crystal	symmetry	case	functional	remark	result	observed
ferberite (ferrous tungstate)	P2/c, #13	in the ferromagnetic phase	PBE	-	average DOS within approximately ±0.4 eV of the Fermi level 0.454 states/eV per atom; spin polarization near the Fermi level -99.86 %; maximum site-projected spin moment 3.571 μ_B	FeWO4 (P2/c): ordered moment = 4.75 μB (for Fe, at 30 K, by neutron diffraction, on a powder)
Mn2Rh2SbBi3	Pm, #6	-	r2SCAN	-	average DOS within approximately ±0.4 eV of the Fermi level 0.409 states/eV per atom; maximum site-projected spin moment 4.062 μ_B	-
GaAlNAs	Pm, #6	-	PBE	-	average DOS within approximately ±0.4 eV of the Fermi level 0.130 states/eV per atom; energy per atom referenced to the Pmm2 atomic arrangement 4.621 meV/atom	-
CdTe (cadmium(II) telluride)	I4/mmm, #139	-	r2SCAN	doubtful	average DOS within approximately ±0.4 eV of the Fermi level 0.291 states/eV per atom	-
Ti3VSi8	Amm2, #38	under biaxial strain of -2.4% in the (001) plane, other dimensions fixed	r2SCAN	-	average DOS within approximately ±0.4 eV of the Fermi level 0.318 states/eV per atom; total energy per atom referenced to zero strain 22.71 meV/atom; mean in-plane stress (negative in compression) -11.54 GPa	-
Tl2Pb2CrO6	I4/mmm, #139	in the Tl2Pb2CuO6 lattice	PBE	-	average DOS within approximately ±0.4 eV of the Fermi level 0.455 states/eV per atom; spin polarization near the Fermi level 41.43 %	-
Ga2NAs	Cm, #8	(001) in-plane biaxial strain of +1%	LDA	-	average DOS within approximately ±0.4 eV of the Fermi level 0.069 states/eV per atom	-
TlNb4O5F	P4/mmm, #123	-	r2SCAN	-	average DOS within approximately ±0.4 eV of the Fermi level 0.205 states/eV per atom	-
CdSn5O6	Pmm2, #25	-	LDA	doubtful	average DOS within approximately ±0.4 eV of the Fermi level 0.130 states/eV per atom	-
Ta3Nb3V2N8	P3m1, #156	under uniaxial strain of -3% in the [11-20] direction	PBEsol	-	average DOS within approximately ±0.4 eV of the Fermi level 0.122 states/eV per atom; total energy per atom referenced to zero strain 17.20 meV/atom; uniaxial stress σ (positive in tension) -18.65 GPa	-
Zr4Ni3P8	P-4m2, #115	-	PBEsol	-	average DOS within approximately ±0.4 eV of the Fermi level 0.389 states/eV per atom	-
Ti2NbCN2	Amm2	-1% biaxial strain in the (100) plane	r2SCAN+rVV10	-	average DOS within approximately ±0.4 eV of the Fermi level 0.359 states/eV per atom	-
Sn2WMoS8	Pmm2, #25	-	LDA	-	average DOS within approximately ±0.4 eV of the Fermi level 0.353 states/eV per atom	-
TiNb3O8	Immm	-	PBE	-	average DOS within approximately ±0.4 eV of the Fermi level 0.429 states/eV per atom	-
CrMoN2	Cc	-	r2SCAN	doubtful	average DOS within approximately ±0.4 eV of the Fermi level 0.467 states/eV per atom	-
NbW3S7Se	Pm, #6	ε = +2% along [100], all other strain components zero	GFN1-xTB (tight binding)	-	average DOS within approximately ±0.4 eV of the Fermi level 0.330 states/eV per atom; total energy per atom referenced to zero strain 3.663 meV/atom; uniaxial stress σ (positive in tension) 3.188 GPa	-
Bi4NI	P3m1, #156	-	LDA	-	average DOS within approximately ±0.4 eV of the Fermi level 0.342 states/eV per atom	-
Bi2Se	P-3m1	+3.6% uniaxial strain along [11-20]	PBE+D3(BJ)	doubtful	average DOS within approximately ±0.4 eV of the Fermi level 0.465 states/eV per atom; total energy per atom referenced to zero strain 5.027 meV/atom	-
Ta3SnS6	P63/mcm	+2% biaxial strain in the (11-20) plane	PBE	-	average DOS within approximately ±0.4 eV of the Fermi level 0.259 states/eV per atom	-
Te	C2/m	at 0.5 GPa	MS2	doubtful: the k-mesh, or the interpolation on it, may be too coarse	average DOS within approximately ±0.4 eV of the Fermi level 0.441 states/eV per atom	-
MoTiCN	Pm, #6	-	optB86b-vdW	-	average DOS within approximately ±0.4 eV of the Fermi level 0.325 states/eV per atom	-
LiNiP	Pnma, #62	-	PBE	-	average DOS within approximately ±0.4 eV of the Fermi level 0.437 states/eV per atom	-
ZrMnSn2	Pmm2, #25	in the ferromagnetic phase	r2SCAN	-	average DOS within approximately ±0.4 eV of the Fermi level 0.570 states/eV per atom; spin polarization near the Fermi level -9.00 %; maximum site-projected spin moment 3.632 μ_B	-
Ta3Zr5Si8	Pmm2, #25	-	PBEsol	-	average DOS within approximately ±0.4 eV of the Fermi level 0.522 states/eV per atom	-
Hf3Ta3Al6C10	P3m1, #156	under an applied pressure of 10 GPa	r2SCAN	-	average DOS within approximately ±0.4 eV of the Fermi level 0.177 states/eV per atom	-
Si3As4	Fd-3m, #227	-	PBE	doubtful	average DOS within approximately ±0.4 eV of the Fermi level 0.404 states/eV per atom	-
HfZrNb2O8	Amm2, #38	under biaxial strain of +2% in the (001) plane, other dimensions fixed	r2SCAN	doubtful: the average over energy may be far from the value at the Fermi level itself, and can even change the other way	average DOS within approximately ±0.4 eV of the Fermi level 0.542 states/eV per atom	-
Co3NiSi8	Cmmm, #65	under an applied pressure of 4 GPa	RPBE	-	average DOS within approximately ±0.4 eV of the Fermi level 0.274 states/eV per atom	-
Zr3CN2	C2/m, #12	C2/m-type order, 50% pairs of dissimilar atoms	rSCAN	-	average DOS within approximately ±0.4 eV of the Fermi level 0.266 states/eV per atom	-
Mo3ReS8	P-6m2	at 1 GPa	LDA	-	average DOS within approximately ±0.4 eV of the Fermi level 0.248 states/eV per atom	-
Sc2NbVMg4Sb4	C222, #21	-	PBEsol	-	average DOS within approximately ±0.4 eV of the Fermi level 0.819 states/eV per atom; spin polarization near the Fermi level -1.56 %; maximum site-projected spin moment 2.193 μ_B	-
CSi2	Cm	-	PBE	-	average DOS within approximately ±0.4 eV of the Fermi level 0.149 states/eV per atom	-